## NiAu4In (No. 123)
OFR2 results
remark: doubtful
density of states within about 0.2 eV of the Fermi level: 0.469 states/eV per atom

## LaRuAsO (No. 129)
HISS+SOC results
computed band gap: 0.0 eV

## RaPbWO6 (P312)
PET-MAD-S 1.6 (machine-learned potential) results
shear modulus (Hill average): 32.63 GPa
Young's modulus (Hill average): 85.77 GPa
elastic constant C11: 170.0 GPa
elastic constant C12: 97.17 GPa
elastic constant C13: 45.85 GPa
elastic constant C33: 72.06 GPa

## BaSr2CaS4 (No. 65)
MS0 results
volume: 28 Å³/atom

## Ti3AuN (No. 221), under biaxial strain of +3% in the (001) plane, other dimensions fixed
r2SCAN results
remark: without LO-TO splitting
highest zone-center phonon: 619 cm-1

## aluminium orthophosphate (AlPO4) (No. 65), with the lattice vectors of AlAsO4
PBEsol+D3 results
computed band gap: 1.6 eV
expt.: unstrained AlPO4 (phase not stated): optical gap = 8.1 eV

## Ge4SF6 (No. 146), at p = 6 GPa
r²SCAN+D3(BJ) results
volume: 14 Å³/atom

## BaSr2Pb3SeS5 (No. 8)
HSE06 results
computed band gap: 2.4 eV

## Sc2ZrTiAu8 (No. 139)
PBEsol results
density of states within about 0.4 eV of the Fermi level: 0.425 states/eV per atom
spin polarisation near the Fermi level: 11.86 %
shear modulus (Hill average): 50.59 GPa
Young's modulus (Hill average): 136.9 GPa
elastic constant C11: 280.3 GPa
elastic constant C12: 57.71 GPa

## Hg2Ag3 (C2/m)
PBEsol results
lattice constant a: 9.317 Å
lattice constant b: 4.107 Å
lattice constant c: 6.658 Å
density: 13.16 g/cm³
mean distance to the nearest neighbour: 2.894 Å
β of the conventional cell: 134.1 °
expt.: Hg2Ag3 (paraschachnerite, Cmcm): density = 12.98 g/cm³ (X-ray density from cell)

## cubic boron monophosphide, -2% [110] uniaxial strain
GFN1-xTB (tight binding) results
computed smallest direct gap: 2.932 eV
expt.: BP (F-43m): smallest direct gap = 4.25 eV (film, photo- and electroreflectance)

## Rh2CdHg3 (No. 65)
PBEsol results
remark: without LO-TO splitting
highest zone-center phonon: 168 cm-1

## Ga6P3SbAs2 (No. 8)
PBEsol results
lowest optical phonon at the zone centre (negative if imaginary): 44.31 cm⁻¹

## Ge5C3 (No. 8)
r2SCAN results
formation energy: 0.6 eV/atom

## W3S5Te (Cm)
LDA results
computed band gap: 0.8 eV

## MoAl (Cmcm)
PBEsol results
density of states within about 0.2 eV of the Fermi level: 0.717 states/eV per atom
mean Fermi velocity: 3.520 10⁵ m/s
Drude plasma energy (mean over directions): 4.458 eV
resistivity times mean free path, ρλ (mean over directions): 10.89 10⁻¹⁶ Ω m²